DFT results

Q: What does HSE06 hybrid DFT give for Be3Zn2Se5 (R3m, no. 160)?
A: The theoretical band gap Eg is 3.2 eV.

Q: What does r²SCAN+D3(BJ) give for 1T-HfS2 (P-3m1, no. 164) (uniaxial strain ∥ [1-100]: +2.4%)?
A: The mean lateral strain ε_lat is -0.425 %.

Q: What does r²SCAN+SOC give for ZrNbCu2Si4 (P4mm, no. 99)?
A: The cell volume per atom is 15 A^3/atom.

Q: What does r2SCAN meta-GGA give for CsNbOBrCl3 (P1, no. 1)?
A: The cell volume per atom is 29 A^3/atom.

Q: What does GGA-PBEsol give for Li4CaN2 (I41/amd, no. 141)?
A: The second-order elastic constant C13 is 28.97 GPa, the second-order elastic constant C33 is 120.3 GPa, the second-order elastic constant C44 is 27.83 GPa, the isotropic Poisson ratio (VRH) is 0.257, the polycrystalline longitudinal sound velocity is 7.815 km/s and the speed of sound (shear waves, polycrystal) is 4.468 km/s.

Task: estimate the GGA-PBEsol result for K2TlVSe4 (I-42m) (at 0.5 GPa).
Answer: theoretical min. direct gap 1.171 eV

Q: What does r2SCAN meta-GGA give for MgSc2N (R-3m, no. 166)?
A: The enthalpy of formation is -1.1 eV/atom.

Q: What does LAK give for Pb3GeSn2 (P3m1)?
A: The electronic DOS in a window of about ±0.2 eV centered on the Fermi energy is 0.206 states/eV per atom.

Task: estimate the HSE06 hybrid DFT result for TiIn (P21/m, no. 11).
Answer: electronic DOS in a window of about ±0.2 eV centered on the Fermi energy 0.666 states/eV per atom

Q: What does HSE06 hybrid DFT give for Sr2BiI (R-3m, no. 166) (at the lattice parameters of Ca2BiI)?
A: The theoretical min. direct gap is 1.518 eV.

Q: What does PBEsol+SOC give for ordered Sn0.4Ge0.3Si0.3 (R3m, no. 160)?
A: The electronic DOS in a window of about ±0.4 eV centered on the Fermi energy is 0.158 states/eV per atom.

Q: What does GGA-PBEsol give for NaMgAt3 (P63/mmc, no. 194) (P = 3 GPa)?
A: The theoretical min. direct gap is 1.143 eV.

Task: estimate the r2SCAN meta-GGA result for Hg3SSe2 (C2/c, no. 15).
Answer: enthalpy of formation -0.2 eV/atom

Q: What does r2SCAN meta-GGA give for ordered Ge0.2Si0.8 (C2/m, no. 12)?
A: The speed of sound (shear waves, polycrystal) is 4.742 km/s and the Debye temperature (elastic) is 569.2 K.

Q: What does r2SCAN meta-GGA give for ordered SrS0.25Se0.75 (R-3m, no. 166)?
A: The theoretical band gap Eg is 2.7 eV.

Task: estimate the HSE06 hybrid DFT result for monoclinic HfO2 (P21/c) (at 6 GPa).
Answer: theoretical min. direct gap 5.882 eV
Measurements on HfO2 (monoclinic, P21/c) at ambient pressure find a smallest direct gap of 5.61 eV (powder, 300 K, diffuse reflectance).

Q: What does GGA-PBEsol give for RhPdAs (F-43m, no. 216)?
A: The theoretical density is 10.01 g cm⁻³, the average nearest-neighbor distance is 2.484 angstrom, the a-axis length is 5.736 angstrom and the average distance from the Pd site to its 4 nearest neighbors is 2.484 angstrom.

Task: estimate the PET-OMAD-S (machine-learned potential) result for anosovite-type Ta3N5 (under biaxial strain of +2.25% in the (010) plane).
Answer: lattice thermal conductivity at 300 K, averaged over x, y and z 8.388 W/m-K and average κL at 300 K (isotopically pure) 8.389 W/m-K

Q: What does GW (G₀W₀@HSE06) give for PdPbF6 (R-3, no. 148) (under biaxial strain of -2% in the (0001) plane)?
A: The theoretical band gap Eg is 5.2 eV.

Q: What does GGA-PBEsol give for V2MoO8 (Cmm2, no. 35) (under biaxial strain of +2% in the (001) plane)?
A: The cell volume per atom is 13 A^3/atom.
As measured, unstrained V2MoO8 (Cmm2) has a volume of 13.18 Å³/atom (diffraction).

Task: estimate the rVV10 result for W2NbVTe8 (Imm2).
Answer: net magnetic moment μ 0.1 μB per atom

Task: estimate the SevenNet-l3i5 (machine-learned potential) result for ZrNi2B2 (I4/mmm, no. 139).
Answer: cell volume per atom 11 A^3/atom

Task: estimate the PET-OMat-S (machine-learned potential) result for CsRb2NbSe3Te (Cm, no. 8) (uniaxial strain ∥ [010]: +3%).
Answer: wavenumber of the lowest-lying optical phonon at the Brillouin zone centre (negative if imaginary) 32.41 cm-1

Q: What does AFQMC give for zinc-blende BeSe (F-43m) (at 20 GPa)?
A: The compression modulus is 154 GPa.
Measurements on BeSe (zinc blende (B3), F-43m) at ambient pressure find a bulk modulus of 92.2 GPa (powder, 300 K).

Task: estimate the HSE06 hybrid DFT result for LaRh2B2C (I4/mmm, no. 139).
Answer: cell volume per atom 13 A^3/atom

Task: estimate the PBEsol+D3 result for ordered AlPSe0.5S2.5 (Cm, no. 8) (remark: doubtful: it includes the strain energy of another functional's geometry).
Answer: alloy formation enthalpy from the C2/m parent compounds AlPSe3 and AlPS3 17.04 meV atom⁻¹

Q: What does HSE06 hybrid DFT give for Ti2WRh (P4/mmm, no. 123)?
A: The compression modulus is 214 GPa.

Q: What does GGA-PBEsol give for HfTiMoPd (P4mm, no. 99)?
A: The compression modulus is 173 GPa.

Task: estimate the HSE03 result for ordered Ga0.4Al0.6As (Cm, no. 8).
Answer: wavenumber of the lowest-lying optical phonon at the Brillouin zone centre (negative if imaginary) 75.54 cm-1

Task: estimate the rVV10+SOC result for TaMo3S4Se4 (P3m1, no. 156).
Answer: theoretical band gap Eg 0.0 eV

Task: estimate the r²SCAN+SOC result for CuAuSn (I4/mmm, no. 139) (under biaxial strain of +0.5% in the (001) plane).
Answer: cell volume per atom 18 A^3/atom

Q: What does r2SCAN meta-GGA give for CuAu-type CuInS2 (under biaxial strain of -0.5% in the (001) plane)?
A: The cell volume per atom is 21 A^3/atom.
Experiment gives unstrained CuInS2 (I-42d) a volume of 21.20 Å³/atom (diffraction).